Simulation summary

Formula	Space group	Case	experimental value	Functional	Remark	Volume [Å³/atom]
AlBiTe	Pnma	-	-	GGA-PBEsol	doubtful: it relaxed to a cell whose proportions differ from the given one's by over 8%	30.5
LaTiAl2O6	P4/mmm	-	-	GGA-PBEsol	-	10.0
GdPdSn	P-62m	-	GdPdSn (Pnma): volume 22.08 Å³/atom (diffraction)	HISS	-	22.0
C26H16O2	P21/c	-	volume 10.26 Å³/atom (296 K, diffraction)	HSE06+D3	-	9.9
Cu7Ag	P-6m2	-	-	EAM (force field)	-	12.8
Sc2BiSb	P63/mmc	-	-	GGA-PBEsol	-	25.6
Bi3AsS3	P21/m	-	-	PET-MAD-S 1.6 (machine-learned potential)	-	27.8
Al3P2As	P3m1	at 1 GPa	-	optB88-vdW	-	21.3
TiC	P63/mmc	at 8 GPa	TiC (Fm-3m) at ambient pressure: volume 10.13 Å³/atom (diffraction)	GGA-PBEsol	-	10.2
ScPt6Zn	P4/mmm	-	-	HSE06 hybrid DFT	-	15.2
Kr (krypton)	Im-3m	under 2 GPa pressure	-	PET-MAD-S 1.6+D3(BJ) (machine-learned potential)	-	35.8
Co3IrN	Pm-3m	-	-	PET-OMat-S (machine-learned potential)	-	10.8
Bi4Te3	R-3m	-	-	PET-OMat-S+D3(BJ) (machine-learned potential)	-	33.9
Ba2PdTe	R-3m	-	-	r2SCAN+rVV10	-	38.4
CaCuP	Amm2	-	-	HSE03	-	18.9
Sr2TeSe2	I4/mmm	at 1 GPa	-	HSE06 hybrid DFT	-	30.2
C26H12F2N2O4	P2_1/c	under 0.5 GPa pressure	C26H12F2N2O4 (P21/c) at ambient pressure: volume 10.64 Å³/atom (295 K, diffraction)	SevenNet-0+D3(BJ) (machine-learned potential)	doubtful: it relaxed to a cell whose proportions differ from the given one's by over 8%	9.7
ScTa2Ga4	I4/mmm	(001)-plane biaxial strain: +0.75%	-	SevenNet-l3i5 (machine-learned potential)	-	18.0
C24H12	P21/c	at 6 GPa	C24H12 (P21/c) at ambient pressure: volume 9.85 Å³/atom (diffraction)	PET-MAD-S 1.6+D3(BJ) (machine-learned potential)	doubtful: it relaxed to a cell whose proportions differ from the given one's by over 8%	7.6
Li2AgAuP4	P1	-	-	GGA-PBEsol	-	17.0
ordered Hf0.5Zr0.5Si	P4/mmm	under uniaxial strain of +1% in the [100] direction	-	GGA-PBEsol	-	18.9
NaLiZrF6	P312	-	-	r2SCAN meta-GGA	-	12.2
RhSBr	P3m1	-	-	r2SCAN+rVV10	-	20.6
Co3PtCu4	P2/m	-0.8% biaxial strain in the (001) plane	-	PET-OMat-S (machine-learned potential)	-	12.0